{"compound": "hexagonal molybdenum dioxide (MoO₂)", "space_group": "No. 194", "method": "r2SCAN+rVV10", "mean atomic volume [Å3/atom]": 11, "expt.": "MoO2 (P21/c): volume 10.96 Å³/atom (diffraction)"}
{"compound": "Ag2HfGeO5", "space_group": "Pbcn", "method": "r²SCAN", "mean atomic volume [Å3/atom]": 14}
{"compound": "orthorhombic magnesium metasilicate (MgSiO₃)", "space_group": "No. 70", "method": "r²SCAN", "mean atomic volume [Å3/atom]": 9, "expt.": "MgSiO3 (Pbca): volume 10.42 Å³/atom (diffraction)"}
{"compound": "monoclinic SnIn₂O₄", "space_group": "No. 7", "method": "r2SCAN+rVV10", "mean atomic volume [Å3/atom]": 15}
{"compound": "La2SnO5", "space_group": "P-3m1", "method": "r2SCAN+rVV10", "mean atomic volume [Å3/atom]": 15}
{"compound": "monoclinic Hf₃O₇", "space_group": "No. 11", "method": "r2SCAN+rVV10", "mean atomic volume [Å3/atom]": 11}
{"compound": "tetragonal MnLaSbTe", "space_group": "No. 129", "method": "r2SCAN+rVV10", "mean atomic volume [Å3/atom]": 33}
{"compound": "monoclinic NbHgSe₃", "space_group": "No. 4", "method": "r2SCAN+rVV10", "mean atomic volume [Å3/atom]": 26}